First-principles data

Crystal & Space group & System & measured & Theory & Remark & Result \\
\hline
orthorhombic Hf2 Ti7 & Amm2, #38 & +1% uniaxial strain parallel to [100] & - & AM05 & - & electronic density of states near the Fermi level (within about 0.2 eV) 0.949 states/eV per atom; E$_{strained}$ − E$_{unstrained}$ 1.187 meV/atom; uniaxial tensile stress (negative in compression) 2.241 GPa \\
monoclinic Co1 Ir2 Ru3 & C2/m, #12 & - & - & LDA & - & electronic density of states near the Fermi level (within about 0.2 eV) 1.045 states/eV per atom; max. atomic spin moment m$_{s}$ 0.003 μ_B \\
trigonal Bi1 Br1 Sn1 & P3m1, #156 & - & - & PBEsol+D3 & doubtful & electronic density of states near the Fermi level (within about 0.2 eV) 0.412 states/eV per atom \\
B2 cobalt aluminide & - & +4.5% axial strain along [111] at fixed cross-section & - & r2SCAN & - & electronic density of states near the Fermi level (within about 0.2 eV) 0.407 states/eV per atom; ⟨v$_{F}$⟩ 3.155 10⁵ m/s \\
orthorhombic Co1 Hf2 Ru3 Si4 & C222, #21 & - & - & LDA & - & electronic density of states near the Fermi level (within about 0.2 eV) 0.458 states/eV per atom \\
AgIn & R-3m & +1% biaxial strain in the (0001) plane & - & r2SCAN+rVV10 & - & electronic density of states near the Fermi level (within about 0.2 eV) 0.325 states/eV per atom; ⟨v$_{F}$⟩ 12.63 10⁵ m/s \\
tetragonal Al1 C2 Hg1 Sc6 & P4/mmm, #123 & -2.25% biaxial strain parallel to (001) & - & SCAN & - & electronic density of states near the Fermi level (within about 0.2 eV) 0.506 states/eV per atom \\
tetragonal In2 Na1 Zn2 & I4/mmm, #139 & - & - & PBE & - & electronic density of states near the Fermi level (within about 0.2 eV) 0.325 states/eV per atom \\
tetragonal Ga1 In2 Lu1 & P4/mmm, #123 & -0.8% uniaxial strain parallel to [100] & - & PBEsol & - & electronic density of states near the Fermi level (within about 0.2 eV) 0.402 states/eV per atom; ⟨v$_{F}$⟩ 7.385 10⁵ m/s; uniaxial tensile stress (negative in compression) -0.582 GPa \\
NaLaMn2O6 & P4/mmm & -0.8% uniaxial strain along [110] & - & PBEsol & not the ground state; doubtful & electronic density of states near the Fermi level (within about 0.2 eV) 0.169 states/eV per atom; spin polarization P close to the Fermi level 98.25 % \\
GeIn2S2Te2 & Imm2 & - & - & PBE & - & electronic density of states near the Fermi level (within about 0.2 eV) 0.278 states/eV per atom \\
rhombohedral Al1 Co2 Rh1 & R-3m, #166 & at the lattice parameters of IrRhCo$_{2}$ & - & PBE & - & electronic density of states near the Fermi level (within about 0.2 eV) 1.222 states/eV per atom; ⟨v$_{F}$⟩ 2.384 10⁵ m/s; spin polarization P close to the Fermi level -31.12 %; max. atomic spin moment m$_{s}$ 1.320 μ_B \\
ZrTi3NbN5 & I4mm & +1.2% biaxial strain in the (001) plane & - & LAK & - & electronic density of states near the Fermi level (within about 0.2 eV) 0.396 states/eV per atom \\
hexagonal Bi1 Rh1 & P6$_{3}$/mmc, #194 & at the lattice parameters of PtBi & - & LDA (VWN) & - & electronic density of states near the Fermi level (within about 0.2 eV) 0.930 states/eV per atom; ⟨v$_{F}$⟩ 5.040 10⁵ m/s \\
anti-NiAs-type niobium mononitride & - & - & NbN (hexagonal epsilon-NbN, P63/mmc): shear modulus 200.5 GPa (ceramic, 300 K, ultrasonic interferometry), Poisson's ratio 0.272 (ceramic, 300 K, ultrasonic interferometry); NbN (ε, hexagonal, P63/mmc): Young's modulus 480 GPa & PBE & - & electronic density of states near the Fermi level (within about 0.2 eV) 0.329 states/eV per atom; ⟨v$_{F}$⟩ 4.168 10⁵ m/s; Hill shear modulus 180.9 GPa; Young's modulus (Voigt–Reuss–Hill average) 453.4 GPa; E − E(WC-type) 155.7 meV/atom; VRH Poisson's ratio 0.253 \\
rock-salt zirconium monocarbide & Fm-3m, #225 & - & - & PBE & - & electronic density of states near the Fermi level (within about 0.2 eV) 0.154 states/eV per atom; ⟨v$_{F}$⟩ 5.618 10⁵ m/s \\